Calculations on ordered Nb₁.₅Ta₁.₅Al in #155 with PET-OMAD-S (machine-learned potential) yield a bulk modulus B_0 of 154 GPa.
With DFT (PBE), we obtain for Hf₃Mg₂O₈ in #186 a mean atomic volume of 12.6 Å3/atom.
With DFT (PBE), we obtain for Sn₆Mn₆Mg in #191 a magnetic moment of 1.08 Bohr magnetons per atom.
Calculations on RuScGe in #189 (-3.6% biaxial strain in the (0001) plane) with LAK yield a mean atomic volume of 16.1 Å3/atom.
With PET-MAD-S 1.6 (machine-learned potential), we obtain for GaZn₅ in #187 a mean atomic volume of 15.1 Å3/atom.
Calculations on Mg4As2O9 in P-3c1 (on the lattice of Mg4Ta2O9) with HSE06 hybrid DFT yield a calculated smallest direct gap of 4.250 eV.
Calculations on Co₇Hf₄Ge₆ in #229 (-1.2% biaxial strain in the (110) plane) with PET-OMat-S (machine-learned potential) yield an energy relative to the unstrained structure of 4.589 meV per atom and an average in-plane normal stress (+ tensile, − compressive) of -4.388 GPa.
With HSE06 hybrid DFT, we obtain for TaNbO5 in Pm (-1.2% biaxial strain in the (001) plane) a calculated smallest direct gap of 4.156 eV.
Calculations on ordered Mo₀.₇₅W₀.₂₅Se₂ in #25 (+0.75% biaxial strain in the (010) plane) with PBE0 yield a calculated energy band gap of 1.93 eV.
Calculations on Mo₃TaN₄ in #10 (+2.25% uniaxial strain along [001]) with PET-OMAD-S (machine-learned potential) yield an energy relative to the unstrained structure of 8.415 meV per atom and a stress along the uniaxial loading direction (positive for tension) of 12.34 GPa.
Calculations on sillimanite (Al₂SiO₅) (+0.8% biaxial strain in the (100) plane) with rigid-ion Morse (force field) yield an energy relative to the unstrained structure of 1.273 meV per atom and an average in-plane normal stress (+ tensile, − compressive) of 2.524 GPa.
With DFT (PBE), we obtain for NbAs in P-6m2 a near-Fermi-level density of states (DOS, window half-width ≈ 0.2 eV) of 0.203 states/eV per atom and an avg. Fermi velocity v_F of 3.298 10⁵ m/s.
Calculations on HgCs₂Te₂ in #55 (on the lattice of Cs2HgSe2) with DFT (PBEsol) yield a lowest q = 0 optical phonon frequency ν_opt (minus sign if imaginary) of 17.03 cm^-1, an average high-frequency dielectric constant of 5.642 and a zero-frequency electronic refractive index (directional average) of 2.375.
With PBE+D3(BJ), we obtain for VWS₄ in #164 an a-axis length of 3.146 Å, a lattice constant c of 23.68 Å, a mass density of 5.938 g/cc, an average nearest-neighbor distance of 2.373 Å, a shortest S–neighbor distance in the first coordination shell of 2.340 Å and a longest center-to-vertex distance in the S coordination polyhedron of 2.405 Å.
With MACE-MPA-0 (machine-learned potential), we obtain for SnSi₅ in #119 (-2.4% uniaxial strain along [100]) an energy relative to the unstrained structure of 4.201 meV per atom and a stress along the uniaxial loading direction (positive for tension) of -2.446 GPa.
With DFT (PBE), we obtain for a sheet of BAs a CBM depth below vacuum of 4.20 eV.
Calculations on Hg₃SSeTe in #44 with Stillinger-Weber (force field) yield a mean atomic volume of 28.8 Å3/atom.
Calculations on Ba3IrMn2O9 in R3m (-4.5% biaxial strain in the (0001) plane, other dimensions held) with DFT (PBEsol) yield a largest local spin magnetic moment μ_spin of 2.107 Bohr magnetons, an energy relative to the unstrained structure of 55.01 meV per atom and an average in-plane normal stress (+ tensile, − compressive) of -16.69 GPa.
Calculations on ordered Hf₀.₄Ti₀.₆N in #12 (-1% biaxial strain in the (001) plane) with DFT (PBEsol) yield a mean atomic volume of 10.1 Å3/atom.
With PBE+U, we obtain for NiAuY₂O₆ in #14 a formation energy of -2.35 eV/atom.
With DFT-LDA, we obtain for ordered Sc₀.₅Al₀.₅N in #8 a mass density of 3.712 g/cc, an average nearest-neighbor distance of 1.978 Å, an a-axis length of 10.49 Å, a b-axis length of 3.440 Å, a lattice constant c of 7.432 Å and a lattice parameter β (conventional cell) of 90.76 °.
Calculations on TaWGa6 in C2/m with DFT (PBE) yield a mean bond length between the Ta site and its 12 nearest neighbours of 2.841 Å.
With r2SCAN meta-GGA, we obtain for Pb2TiHfO6 in P4/mmm (at 4 GPa) an a-axis length of 4.021 Å, a lattice constant c of 7.964 Å, a mass density of 9.503 g/cc, an average nearest-neighbor distance of 2.132 Å, a shortest O–neighbor distance in the first coordination shell of 1.909 Å and a longest center-to-vertex distance in the O coordination polyhedron of 2.072 Å.
With DFT (PBE), we obtain for NbBiLi₂O₆ in #146 (remark: without LO-TO splitting) a highest Γ-point phonon frequency of 716 cm^-1.
With DFT (PBE), we obtain for LaAsTe in #62 (+2.4% biaxial strain in the (001) plane) a mean atomic volume of 29.7 Å3/atom. In the lab, unstrained LaAsTe (Pnma) shows a volume of 28.05 Å³/atom (153 K, diffraction).
With DFT (PBEsol), we obtain for GaInY₂O₆ in #187 (+1% biaxial strain in the (10-10) plane) a lattice constant c of 11.92 Å, a mass density of 5.721 g/cc, an average nearest-neighbor distance of 2.063 Å, a shortest In–neighbor distance in the first coordination shell of 2.072 Å, a longest center-to-vertex distance in the In coordination polyhedron of 2.141 Å and an ε_⊥ (normal to the (101̄0) plane) of -1.030 %.
With DFT (PBE), we obtain for anatase-type ZrO₂ (-1% biaxial strain in the (110) plane) an electron effective mass of 0.61 m_0.
With DFT (PBE), we obtain for an ultrathin sheet of Bi₂Te₃ a CBM depth below vacuum of 4.51 eV.
With r2SCAN meta-GGA, we obtain for GaAgSeTe in #8 (-2.4% uniaxial strain along [001]) an a-axis length of 11.84 Å, a b-axis length of 3.986 Å, a lattice constant c of 4.109 Å, a mass density of 6.879 g/cc, an average nearest-neighbor distance of 2.635 Å and a shortest Te–neighbor distance in the first coordination shell of 2.782 Å.
Calculations on IrO2 in P42/mnm with optB88-vdW yield a bulk modulus B_0 of 276 GPa.
With HSEsol, we obtain for Hg₃Cu₆As₄S₁₂ in #146 a calculated energy band gap of 1.28 eV.
With SevenNet-l3i5 (machine-learned potential), we obtain for ordered Zr₀.₅Ti₀.₅Si in #26 (+1.2% biaxial strain in the (001) plane) a mean atomic volume of 16.8 Å3/atom.